monoclinic SnSiS2Se2 (Pm); PBE+D3(BJ); volume per atom: 21.7 Å^3/atom
α-quartz SiO2 (P3221); SevenNet-0 (machine-learned potential); volume per atom: 13.4 Å^3/atom; vs lab value: volume 12.56 Å³/atom (298 K, diffraction)
cubic Si4Ge3C (P-43m); DFT (r2SCAN); volume per atom: 18.0 Å^3/atom
C3Si7 (Imm2); DFT (r2SCAN); volume per atom: 13.5 Å^3/atom
Cd3HgTe2S2 (Cm); SevenNet-l3i5 (machine-learned potential); volume per atom: 31.2 Å^3/atom
η2-CuAl; PET-OMAD-S (machine-learned potential); volume per atom: 13.6 Å^3/atom; vs lab value: volume 14.03 Å³/atom (diffraction)
monoclinic GaInO3; SevenNet-0 (machine-learned potential); volume per atom: 12.8 Å^3/atom; vs lab value: GaInO3 (P63/mmc): volume 11.42 Å³/atom (diffraction)
orthorhombic Tl2Pt10AsP (Pmmm); PET-OMat-S (machine-learned potential); volume per atom: 16.8 Å^3/atom
trigonal La2O3 (P-3m1); DFT-LDA; volume per atom: 15.6 Å^3/atom; vs lab value: La2O3 (Ia-3): volume 18.62 Å³/atom (diffraction)
cubic ScN; DFT (PBE); volume per atom: 11.5 Å^3/atom; vs lab value: volume 11.39 Å³/atom (diffraction)
hexagonal Sn3Ge3P5N3 (P-6); DFT (PBEsol); volume per atom: 19.6 Å^3/atom
monoclinic MoRe3Sb2S4 (Pm); MACE-MPA-0 (machine-learned potential); volume per atom: 18.8 Å^3/atom
monoclinic Na2Sb2TeSe3 (Pm); DFT (PBEsol); volume per atom: 26.7 Å^3/atom
trigonal Cu3Mn9C2N (P-3m1); PET-OMat-S (machine-learned potential); volume per atom: 11.3 Å^3/atom
tetragonal SnPb3Te3S (P4/mmm); DFT (PBE); volume per atom: 33.1 Å^3/atom
triclinic In6PNAs2Sb2 (P1); MACE-MPA-0 (machine-learned potential); volume per atom: 28.0 Å^3/atom
CsTlI2Br (P4/mmm); DFT (PBE); volume per atom: 46.4 Å^3/atom
monoclinic ZrHfI8 (P2); PBE+D3(BJ); volume per atom: 39.7 Å^3/atom
cubic NbBiNa2O6 (Fm-3m); DFT (r2SCAN); volume per atom: 13.1 Å^3/atom
orthorhombic NiSrO2 (Cmcm); DFT (PBEsol); volume per atom: 13.7 Å^3/atom; vs lab value: volume 14.34 Å³/atom (diffraction)
Nb2VSi6 (C222); DFT (PBEsol); volume per atom: 13.8 Å^3/atom
orthorhombic HgCdMgTe3 (C222); PET-MAD-S 1.6+D3(BJ) (machine-learned potential); volume per atom: 34.1 Å^3/atom
tetragonal ZnCd2S2Se (I-4m2); DFT (PBEsol); volume per atom: 23.7 Å^3/atom
MgZnTe2 (P3m1); PET-MAD-S 1.6 (machine-learned potential); volume per atom: 31.1 Å^3/atom
monoclinic Be2Br3Cl (Cm); r2SCAN+D3(BJ); volume per atom: 25.4 Å^3/atom
rock-salt TaC; BLYP; volume per atom: 11.6 Å^3/atom; vs lab value: volume 11.04 Å³/atom (diffraction)
hexagonal Mo2WNbS8 (P-6m2); DFT-LDA; volume per atom: 17.2 Å^3/atom
tetragonal TaMgN2 (P4/mmm); DFT (PBEsol); volume per atom: 10.1 Å^3/atom
orthorhombic AlGaScN3 (Imm2); PET-OMat-S (machine-learned potential); volume per atom: 10.0 Å^3/atom
orthorhombic BeBrCl (Ima2); rev-vdW-DF2; volume per atom: 24.1 Å^3/atom
cubic Si3Ge5 (P-43m); Tersoff (force field); volume per atom: 21.6 Å^3/atom
cubic Al4AsP3 (P-43m); GFN1-xTB (tight binding); volume per atom: 21.4 Å^3/atom